Computed values

rock-salt PbSe (space group Fm-3m), +1% biaxial strain in the (110) plane, other dimensions held
functional: HSE06
theoretical smallest direct gap: 0.784 eV
experiment: unstrained PbSe (rocksalt, Fm-3m): smallest direct gap = 0.29 eV (300 K, direct)

Ba4N2ClI (space group #166)
functional: PBEsol
mean electron mass: 0.55 m_e

Ti8Mo2NiPt (space group #139), (100)-plane biaxial strain: -0.75%
functional: EAM (force field)
energy relative to the unstrained cell: 1.408 meV/atom
mean in-plane stress, positive in tension: -1.859 GPa

Cs2K2BeBi2 (space group #166)
functional: PBEsol
lowest optical phonon at the zone centre (negative if imaginary): 19.58 cm⁻¹

Hg4Br3Cl3I2 (space group #42)
functional: PET-OMAD-S+D3(BJ) (machine-learned potential)
volume: 30.1 Å³/atom

NaCrTiS4 (space group #8), under 10 GPa
functional: HLE17
largest spin moment on one atom: 3.168 μB

gray As (space group #166)
functional: PET-OMAD-S (machine-learned potential)
elastic constant C44: 48.04 GPa
Poisson's ratio (Hill average): 0.221
longitudinal speed of sound in a polycrystal: 4.106 km/s
transverse speed of sound in a polycrystal: 2.456 km/s
elastic Debye temperature: 294.6 K
experiment: C44 = 22.57 GPa (295 K, quoted from Pace et al.), Debye temperature = 285 K (rhombohedral)

I3F (space group #36)
functional: r2SCAN+D3(BJ)
volume: 36.4 Å³/atom

V3C4 (space group #71), in the V3B4 lattice
functional: HSE06
lowest optical phonon at the zone centre (negative if imaginary): -72.40 cm⁻¹

Cd3Sn2Te5 (space group #12)
functional: PBEsol
volume: 28.4 Å³/atom

IrNiCu2 (space group P4mm)
functional: PBEsol+DMFT
theoretical band gap: 0.00 eV

BaSrCu4O4 (space group #119)
functional: rigid-ion Morse (force field)
remark: doubtful: it relaxed to a cell whose proportions differ from the given one's by over 8%
highest zone-centre vibration of the computed cell: 663.5 cm⁻¹
energy of mixing from BaCu2O2 and SrCu2O2 in the I41/amd structure: 11.37 meV/atom

cubic ScN
functional: r2SCAN
remark: without LO-TO splitting
top optical phonon: 301 cm-1
experiment: ScN (Fm-3m): highest zone-centre phonon = 340.7 cm⁻¹ (film, spectroscopic ellipsometry)

Cu2ZnHfSe4 (space group #82)
functional: mBEEF
energy of formation: -0.67 eV/atom

Zr2Sb2S (space group #139)
functional: PBEsol
energy of formation: -0.46 eV/atom

InGa3Sb2As2 (space group #160)
functional: PET-OMat-S (machine-learned potential)
lowest optical phonon at the zone centre (negative if imaginary): 33.81 cm⁻¹

HfZrTa2Si2 (space group #107)
functional: r2SCAN
volume: 17.9 Å³/atom

SrCaSi4 (space group I-4m2)
functional: r2SCAN
phonon-limited resistivity at 300 K: 27.9 μΩ cm

Y2AlN3 (space group P-3m1), on the lattice of Sc2AlN3
functional: LDA
theoretical band gap: 0.00 eV

NaAcPb2SeS3 (space group #71)
functional: HSE06
remark: doubtful: it includes the strain energy of another functional's geometry
energy of mixing from NaAcPb2S4 and NaAcPb2Se4 in the I4/mmm structure: 11.60 meV/atom

HfFeIrIn (space group F-43m)
functional: LDA
density of states within about 0.2 eV of the Fermi level: 0.245 states/eV per atom
mean Fermi velocity: 2.588 10⁵ m/s

RbBaAs (space group #194)
functional: PET-OMat-S (machine-learned potential)
volume: 36.0 Å³/atom

HfSn3Zr4P2 (space group #69)
functional: PBEsol
energy of formation: 0.14 eV/atom

RbLiO2 (space group #194)
functional: r2SCAN
static permittivity: 8.5

BaRuAs (space group P4/nmm)
functional: r2SCAN
volume: 29.2 Å³/atom

inverse Heusler Mn2NiGa (space group #216)
functional: HSE06
remark: doubtful: the cell is unstable against strain in DFT
bulk modulus: 118 GPa

Ti2Ge2O7 (space group #12), in the Ti2Si2O7 lattice
functional: TM
density of states within about 0.4 eV of the Fermi level: 0.294 states/eV per atom
spin polarisation near the Fermi level: 89.38 %
largest spin moment on one atom: 0.855 μB

Ra2YAsO6 (space group Fm-3m)
functional: BEEF-vdW
shear modulus (Hill average): 81.22 GPa
Young's modulus (Hill average): 201.2 GPa
Poisson's ratio (Hill average): 0.239
longitudinal speed of sound in a polycrystal: 5.445 km/s
transverse speed of sound in a polycrystal: 3.190 km/s

CdHg3ZnS5 (space group R3m), at 2 GPa
functional: GW (G₀W₀@r2SCAN)
theoretical smallest direct gap: 0.778 eV

SnWS3Se (space group P3m1)
functional: rev-vdW-DF2
lowest optical phonon at the zone centre (negative if imaginary): 26.87 cm⁻¹

Zr2Ru3PtSi3 (space group #38)
functional: PBEsol
volume: 14.9 Å³/atom

SrAg2GaIn (space group #44)
functional: r2SCAN+D3(BJ)
energy of formation: -0.33 eV/atom